Calculated properties

crystal, symmetry, system, functional, V/N [Å^3/atom], measured
InAlCl6, C2, -, PBEsol+D3(BJ), 23.0, -
Fr3Rb2AgSbP, R3m, -, r2SCAN, 41.8, -
triclinic ordered Hf0.5Ti0.5ZrO, P1, at 3 GPa, r2SCAN, 14.7, -
monoclinic Al6CuRu2, C2/m, C2/m-ordered, r2SCAN, 16.4, -
hexagonal AuBiO2, P6_3/mmc, -, optPBE-vdW, 19.1, -
Sr2BiSbO4BrCl, Pm, -, TPSS, 22.6, -
tetragonal Mo5TaTiW, I4mm, -, PET-OMat-S (machine-learned potential), 16.1, -
hexagonal CuSeSn6Te, P-6, -, PBEsol, 25.1, -
orthorhombic ordered Ba0.5Sr0.5ZrO3, Imm2, +1% strain applied along the [100] axis, PET-MAD-S 1.6 (machine-learned potential), 14.5, -
rhombohedral AlH6Lu, R-3m, at 8 GPa, rev-vdW-DF2, 7.3, -
tetragonal Ni7Pt, P4/mmm, -, PBEsol, 11.0, -
rhombohedral FeMn3Ni3, R3m, -, PET-OMat-S (machine-learned potential), 10.7, -
RuPt4Zn, P4/mmm, -, HSE06, 14.5, -
orthorhombic ordered K0.5Na0.5Mg0.5Cd0.5Bi, Pmm2, -, HSE06, 31.9, -
orthorhombic Ca2GeO4, Ama2, -, PBEsol, 13.2, "Ca2GeO4 (Pnma): volume 14.46 Å³/atom (295 K, diffraction)"
rhombohedral InO4ScZn, R3m, +1% (0001) biaxial strain, WC, 12.8, -